Task: estimate the r2SCAN+rVV10 result for Li4C3 (C2/m).
Answer: shear modulus 43.4 GPa and Young's modulus 106 GPa

Q: What does HSE06 give for NaCuO2 (C2/m)?
A: The calculated band gap is 2.51 eV.

Q: What does r2SCAN+U give for Mo7Nd7O30 (R-3)?
A: The bulk modulus is 134 GPa.

Q: What does r²SCAN give for the Be2AcLaO5 (11-2) surface (Cc) (remark: may be polar)?
A: The surface energy is 1.11 J/m².

Q: What does r2SCAN+U give for CuRbO2 (Pmmm)?
A: The energy of formation is -1.03 eV per atom.

Task: estimate the r²SCAN result for WMn3B4 (Amm2).
Answer: net moment 0.00 μB per atom

Task: estimate the r2SCAN+rVV10 result for Sc3GeTe2 (Immm).
Answer: shear modulus 46 GPa and Young's modulus 114 GPa

Task: estimate the r2SCAN+rVV10 result for the (2-10) surface of Ga3OCl4 (P-1).
Answer: surface energy 0.15 J/m²

Q: What does r2SCAN+rVV10 give for BiMg2KSe (P21/c)?
A: The net moment is 0.00 μB per atom.

Task: estimate the r²SCAN result for Zn4GeO6 (P3).
Answer: net moment 0.00 μB per atom

Task: estimate the r²SCAN result for SnCdTl2S4 (I-42m).
Answer: volume 26.2 Å³ per atom

Task: estimate the r²SCAN result for MgCaN (C2/m).
Answer: density 2.24 g/cm³, energy above competing phases 63 meV/atom, cohesive energy 3.65 eV/atom and states at Fermi level 0.26 per eV per atom

Task: estimate the r²SCAN result for the (100) surface of Bi3S4Br (C2/m).
Answer: surface energy 0.07 J/m²

Task: estimate the r²SCAN result for the Zn4MgCaN4 (0001) surface (P-3m1).
Answer: surface energy 0.82 J/m²

Task: estimate the r²SCAN result for the TiGeF6 (11-1) surface (Cc).
Answer: surface energy 0.20 J/m²

Q: What does r²SCAN give for PbSr2 (Pnma)?
A: The volume is 39.1 Å³ per atom.
Experimentally, it has a volume of 38.47 Å³/atom (diffraction).

Q: What does r²SCAN give for the Sc5As2Te4 (11-1) surface (P2/m)?
A: The surface energy is 0.64 J/m².

Task: estimate the HSE06 result for PaLaO4 (I41/amd).
Answer: calculated band gap 4.60 eV

Q: What does HSE06 give for Nb3TiO6 (R-3)?
A: The volume is 12.9 Å³ per atom.

Q: What does r²SCAN give for Al2SiO4F2 (P42/mnm)?
A: The density is 3.92 g/cm³, the energy above competing phases is 219 meV/atom and the cohesive energy is 5.98 eV/atom.
In the lab, Al2SiO4F2 (topaz, Pnma) shows a density of 3.58 g/cm³.

Q: What does HSE06 give for Bi2Mg2Ca (P-3m1)?
A: The calculated least direct gap is 1.06 eV, the calculated band gap with spin-orbit coupling is 0.45 eV, the density is 5.59 g/cm³ and the energy above competing phases is -88 meV/atom.
When it is measured, the density is 5.8 g/cm³ (Al2CaSi2 type, direct density measurement).

Q: What does r²SCAN give for the Cs6O (112) surface (I4/mmm)?
A: The surface energy is 0.06 J/m².

Q: What does r²SCAN give for the NiTaGe (013) surface (Pnma) (spin-restricted)?
A: The work function is 4.46 eV.

Q: What does HSE06 give for Zn2CdP2 (P-3m1)?
A: The calculated least direct gap is 1.60 eV.